Within hybrid DFT (HSE06), CaH2B2O5 in I-42m is found to have a calculated band gap of 6.72 eV. Within hybrid DFT (HSE06), LuCsS2 in R-3m is found to have a calculated band gap of 2.96 eV. Within r2SCAN+U+rVV10, V2Sr3Ba4O11 in I4/mmm is found to have a calculated band gap of 0.00 eV. Within r2SCAN+rVV10, K3TaMn2As4 in Cm is found to have a calculated band gap of 0.52 eV. In experiments on Ga4CoTh (Cmcm), the band gap is 0 eV (metallic, no gap). Within DFT (r2SCAN), Ga4CoTh in Cmcm is found to have a calculated band gap of 0.00 eV. Within hybrid DFT (HSE06), Bi2LuO4Cl in P4/mmm is found to have a calculated band gap of 2.49 eV. Within hybrid DFT (HSE06), TlKCs2Cl6 in Fm-3m is found to have a calculated band gap of 3.76 eV. MnNi3Na4O8 in R-3m was studied in PBE+U, where its calculated band gap equals 0.00 eV. Within r2SCAN+U, MnTlF6 in P-1 is found to have a calculated band gap of 1.66 eV. HfRbFrF6 in Cm was studied in DFT (r2SCAN), where its calculated band gap equals 7.59 eV. Within an optimally tuned hybrid, Ca5O8Cl2 in C2 is found to have a calculated band gap of 7.44 eV. MgSeO3 in Pnma was studied in GW (G₀W₀@r2SCAN), where its calculated band gap equals 6.79 eV.